According to HSE06, the (100) tetragonal Co3 Mn1 surface in I4/mmm, #139 (t_film = 8.6 Å) has an average DOS within approximately ±0.2 eV of the Fermi level of 0.253 states/eV per atom, a spin polarization ratio near the Fermi energy of 6.87 % and a max. atomic spin moment ms of 4.098 μ_B.

According to PBEsol, Ru3RhAl4 in I4/mmm has an average DOS within approximately ±0.2 eV of the Fermi level of 0.573 states/eV per atom, a polycrystalline shear modulus in the Voigt-Reuss-Hill approximation of 118.2 GPa, a Young's modulus (Voigt–Reuss–Hill average) of 300.6 GPa, an elastic stiffness constant C11 of 386.4 GPa, an elastic stiffness constant C12 of 118.8 GPa and an elastic stiffness constant C13 of 150.7 GPa.

At the N12 level, the (110) surface of Sc2IrPt in P4/mmm (9.1 Å film) (remark: doubtful: it includes the strain energy of another functional's geometry) shows a surface energy per unit area of 1.61 J/m2.

At the HSE06 level, a film with its surfaces parallel to the (100) planes of Bi1 Cu1 O3 (approximately 10 Å thick, indexed in the unit cell of the ordered structure) shows a workfunction of 5.52 eV.

At the r2SCAN level, a Mg(Si) center in A15 V₃Si in Pm3̄n, #223 (1 out of 8) shows an average DOS within approximately ±0.4 eV of the Fermi level of 1.154 states/eV per atom.

At the r2SCAN level, the (112̄0) rhombohedral Ni1 S6 Ti3 surface in R3̄, #148 (t_film = 11.5 Å) shows an average DOS within approximately ±0.2 eV of the Fermi level of 0.378 states/eV per atom.

At the PBEsol level, a V(Mg)⁰ center in monoclinic Ga2 Mg1 N4 Sn1 in Pm, #6 (supercell of 32 atoms) shows a cell spin magnetic moment of 2 μ_B and a max. atomic spin moment ms of 0.488 μ_B.

According to revTPSS, a neutral Pt-on-Rh antisite in RhPtSi in F-43m (48-atom cell) has an average DOS within approximately ±0.4 eV of the Fermi level of 0.300 states/eV per atom.

According to r2SCAN, monoclinic Al10 Cu2 Fe1 La2 Mo1 in C2, #5 (remark: doubtful: it includes the strain energy of another functional's geometry) has an excess enthalpy over a mechanical mixture of Imm2 LaFeCuAl₅ and Imm2 LaMoCuAl₅ of -0.231 meV/atom.

According to PBEsol, tetragonal Co5 Cu2 O2 Pd1 in I4/mmm, #139 has a D_calc of 8.513 g/cm^3, a mean distance to the closest neighbouring atom of 2.018 Å, a unit-cell parameter a of 5.111 Å, a c-axis length of 8.366 Å, a mean bond length at the Pd site for 2-fold coordination of 2.410 Å and a mean bond length at the Co site for 2-fold coordination of 1.823 Å.

According to BEEF-vdW, an Al(In) center (site 1 of 3) in monoclinic Ga2 In3 P5 in Cm, #8 (1 out of 9) has a substitution energy E_sub of -0.88 eV.

At the PBEsol level, the (100) tetragonal Te1 Zn1 surface in P4₂/mnm, #136 (t_film = 11.1 Å) shows a surface energy per unit area of 0.20 J/m2. When Te1 Zn1 (F-43m) is measured, the surface energy is 0.56 J/m² ((110) face, fracture energy, fracture experiments).

At the r2SCAN level, monoclinic Ba2 O5 Y2 in C2/m, #12 shows a B0 of 108 GPa.

According to r2SCAN, Pt4NiAg in P4/mmm has a magnetization M of 0.31 μ_B/atom.

According to WC, a neutral Li-on-Te antisite in a sheet of Li2TeI6 (63-atom cell) has a workfunction of 6.18 eV.

According to HSE06, the (010) surface of V9Cu in Cmmm (7.9 Å film) has an average DOS within approximately ±0.2 eV of the Fermi level of 0.788 states/eV per atom.

According to PET-OMat-S (machine-learned potential), orthorhombic Al1 In1 Zr2 in Pmmm, #47 has an atomic volume of 20.8 Å^3/atom.

According to HSE06, the (001) surface of ZnGeO3 in Pnma (5.0 Å film) has an ionization potential of 7.57 eV.

At the HSE06 level, tetragonal Al3 Ga1 N4 in I4̄2m, #121 shows a calculated VBM–CBM gap of 4.63 eV. Measurements on Al0.75Ga0.25N (alloy, wurtzite, P63mc) find a band gap of 5.25 eV (film, 300 K, deep-UV photoluminescence).

According to r2SCAN+D3(BJ), trigonal Al1 Ge1 Te3 in P3̄1m, #162 has a calculated smallest direct gap of 1.511 eV.

According to PBEsol+DMFT, a Sr(Ca) center in orthorhombic As2 Ca1 Co2 in Cmme, #67 (1 out of 6) has a largest persistent d-electron local moment in the paramagnet of 0.396 μ_B and a maximum instantaneous local moment of a d shell of 1.451 μ_B.

At the HSE06+D3(BJ) level, an Oᵢ⁰ center in monoclinic Ca1 Cd1 I4 in C2/m, #12 (supercell of 36 atoms) shows a calculated largest gap near EF of 3.104 eV and a calculated E_gap (HOMO-LUMO) of 3.104 eV.

At the LDA level, the (10-10) surface of AuInBi in P63mc (7.8 Å film) (remark: doubtful) shows a workfunction of 4.20 eV.

According to HSE06, a Ge(Si) center (site 6 of 6) in triclinic P2 Pd1 Si3 in P1, #1 (1 out of 18) (remark: doubtful: it includes the strain energy of another functional's geometry) has a substitution energy E_sub of 0.36 eV.

At the SOGGA level, YNi4As2 in P42/mnm shows an average DOS within approximately ±0.4 eV of the Fermi level of 0.774 states/eV per atom.

At the r2SCAN level, a V(Ir)⁰ center in tetragonal Ag1 Ba2 C1 Ir1 in P4/mmm, #123 (supercell of 30 atoms) shows an average DOS within approximately ±0.4 eV of the Fermi level of 0.478 states/eV per atom.

According to r2SCAN, orthorhombic Cd2 Mg1 Sc3 Ta3 in Fmm2, #42 (remark: doubtful: it includes the strain energy of another functional's geometry) has an excess enthalpy over a mechanical mixture of I4mm MgScTa and I4mm CdScTa of -14.34 meV/atom.

According to r2SCAN+SOC, a Mg(Zn) center in orthorhombic Cd1 Hg1 Te4 Zn2 in Pmm2, #25 (1 out of 8) (remark: doubtful: it includes the strain energy of another functional's geometry) has a substitution energy E_sub of -0.99 eV.

At the SevenNet-l3i5 (machine-learned potential) level, YZr5Ti6Ir6 in P-1 (close pair) shows an E(pair) − E(isolated defects) of -0.084 eV.

According to PBEsol, a film with its surfaces parallel to the (110) planes of Hf3 Pd2 Ru1 (thickness ≈ 9 Å, Rh substituted for the outermost Pd) has a mean distance to the closest neighbouring atom of 2.698 Å, a thickness between the outermost atoms of 6.925 Å and a distance from a substituent to the closest unsubstituted atom of the slab of 2.600 Å.

According to LDA, the (100) orthorhombic Bi1 Ni1 surface in Cmcm, #63 (t_film = 3.7 Å) (remark: doubtful) has an average DOS within approximately ±0.2 eV of the Fermi level of 0.848 states/eV per atom.

According to r2SCAN+rVV10, orthorhombic Al3 Co3 Li3 Nb2 Ta1 in Imm2, #44 has a formation energy per atom of -0.30 eV atom⁻¹.